First-principles data

Ag2Au2Sn (Cm) | r2SCAN-L (remark: doubtful: it includes the strain energy of another functional's geometry) | E_f: -0.02 eV atom⁻¹
Ba4AsBr4Cl (Immm) | PBEsol | E_f: -2.11 eV atom⁻¹
Al3P2As (I-4m2) | PET-OMat-S (machine-learned potential) | E_f: -0.57 eV atom⁻¹
NbWMo2Se8 (Pmm2) | PBEsol (remark: doubtful: it includes the strain energy of another functional's geometry) | E_f: -0.69 eV atom⁻¹
Cs3ClI2 (P-3m1) | r²SCAN | E_f: -2.00 eV atom⁻¹
Mg2Si (P-62m) | PBEsol+D3 (remark: doubtful: it includes the strain energy of another functional's geometry) | E_f: -0.16 eV atom⁻¹ [experiment: Mg2Si (cubic, Fm-3m): formation enthalpy = -63.59 kJ/mol]
FeGa2 (Fm-3m) | PET-OMat-S (machine-learned potential) (remark: not the ground state) | E_f: 0.06 eV atom⁻¹
Ca2Cd2SiGe (Imma) | r²SCAN | E_f: -0.44 eV atom⁻¹
Pt2AgZn (Pmm2) | rSCAN (remark: doubtful: it includes the strain energy of another functional's geometry) | E_f: -0.22 eV atom⁻¹
SiO2 (I4/m) | PBEsol | E_f: -2.73 eV atom⁻¹ [experiment: SiO2 (alpha quartz, P3121): formation enthalpy = -910.7 kJ/mol (single crystal, 298.15 K)]
Ca2V2O7 (C2/m) | PBEsol | E_f: -2.84 eV atom⁻¹ [experiment: Ca2V2O7 (P-1): formation enthalpy = -3083 kJ/mol (298 K, Kubaschewski's thermochemical tables)]
Hf2ZrIn (P4/mmm) | PBEsol | E_f: -0.13 eV atom⁻¹